Simulation summary

Calculations on P2Se3 (P-3m1) with DFT (LDA) (remark: doubtful: the gap is so narrow that the bands may be crossed or inverted) yield a calculated electronic band gap of 0.03 eV. With DFT-r2SCAN, we obtain for the tantalum niobium vanadium carbide TaNbV<sub>2</sub>C<sub>2</sub> (P3m1, #156) a calculated electronic band gap of 0.00 eV. With mTASK, we obtain for InAl3P2As2 (P-4m2) (+2% uniaxial strain along [110], other dimensions held) a calculated electronic band gap of 2.47 eV. Calculations on intermetallic ScCuCoGa (F-43m, #216) (on the lattice of ScIrCoGa) with DFT-HSE06 yield a calculated electronic band gap of 0.00 eV. With DFT-PBEsol, we obtain for Ca4MgS5 (Immm) a calculated electronic band gap of 2.29 eV. Calculations on rhombohedral BiAlO3 (R3c) with DD-RSH-CAM yield a calculated electronic band gap of 4.71 eV. Calculations on Ni2PdO4 (Cmmm) with HISS yield a calculated electronic band gap of 4.23 eV. With DFT-HSE06, we obtain for Ca2SnSeS2 (C2) a calculated electronic band gap of 1.86 eV. Calculations on Pb<sub>2</sub>GeSn (R-3m, #166) with PBEsol+SOC yield a calculated electronic band gap of 0.00 eV. With QSGW, we obtain for NaLiMgSe2 (I-4m2) a calculated electronic band gap of 3.93 eV. Calculations on intermetallic TiNbIn (I4mm, #107) with DFT-HSE06 yield a calculated electronic band gap of 0.00 eV. With HSE12, we obtain for LaGa3Al4 (P4/mmm) a calculated electronic band gap of 0.00 eV. Calculations on Y2S2Te (Immm) with DD-r2SCANH yield a calculated electronic band gap of 3.12 eV. With DFT-PBEsol, we obtain for the thallium lithium calcium oxide TlLiCa<sub>3</sub>O<sub>4</sub> (Cm, #8) a calculated electronic band gap of 2.20 eV. With RS-DDH, we obtain for CuSiO<sub>3</sub> (Pmma, #51) (remark: not the ground state) a calculated electronic band gap of 4.67 eV. Measurements on CuSiO3 (dehydrated dioptase, R-3) find a band gap of 3.52 eV (powder, 300 K, UV-VIS reflectance). Calculations on MgZr3N (Pmmm) (-3.6% biaxial strain in the (100) plane) with DFT-HSE06 yield a calculated electronic band gap of 0.00 eV. With r2SCAN+rVV10, we obtain for Ti2Rh2Co3Ni (Fmmm) a calculated electronic band gap of 0.00 eV. With DFT-HSE06, we obtain for intermetallic Ni<sub>2</sub>AuPb (P4/mmm, #123) a calculated electronic band gap of 0.00 eV. With GLLB-SC, we obtain for NaAgCdGeSe4 (I-4) a calculated electronic band gap of 1.94 eV. With rev-vdW-DF2, we obtain for the calcium tin sulfide Ca<sub>3</sub>SnS<sub>4</sub> (P4/mmm, #123) a calculated electronic band gap of 0.45 eV. With DFT-HSE06, we obtain for NaRhS2 (P-3m1) (-1% uniaxial strain along [11-20]) a calculated electronic band gap of 2.09 eV. Calculations on In2GaAlSb3As (P1) with DFT-PBEsol (remark: doubtful: the gap is so narrow that the bands may be crossed or inverted) yield a calculated electronic band gap of 0.08 eV. With DFT-r2SCAN, we obtain for the barium palladium phosphide BaPdP (P-6m2, #187) a calculated electronic band gap of 0.00 eV. With HISS, we obtain for InSb (P4/nmm) a calculated electronic band gap of 0.00 eV. As measured, InSb (sphalerite, F-43m) has a band gap of 0.18 eV (at Γ). With DFT-HSE06, we obtain for AcAg<sub>2</sub>BS<sub>4</sub> (I222, #23) (-3.6% uniaxial strain along [100], other dimensions held) a calculated electronic band gap of 1.47 eV. Calculations on Sc4Au4Cu3Ag (I4mm) with HISS yield a calculated electronic band gap of 0.00 eV. With evGW0@PBEsol, we obtain for zinc-blende SiGe (F-43m) a calculated electronic band gap of 1.09 eV. In the lab, Si0.5Ge0.5 (alloy, amorphous) shows an optical gap of 1.43 eV (film, hydrogenated a-Si,Ge:H, about 50 at.% Ge, magnetron sputtered, Tauc plot). Calculations on Cu<sub>2</sub>SbPS<sub>8</sub> (C2, #5) with DFT (LDA) yield a calculated electronic band gap of 0.30 eV. With DD-RSH-CAM, we obtain for the magnesium telluride MgTe (F-43m, #216) a calculated electronic band gap of 3.60 eV. Measurements on it find a band gap of 3.67 eV (2 K). With DFT-HSE06, we obtain for KHBr2 (C2/c) (on the lattice of KHI2) a calculated electronic band gap of 5.35 eV. With optB86b-vdW, we obtain for Ba2SrCaCu (P4/mmm) a calculated electronic band gap of 0.00 eV. With AM05, we obtain for the rubidium gold bromide Rb<sub>4</sub>AuBr<sub>3</sub> (Cmmm, #65) a calculated electronic band gap of 3.51 eV.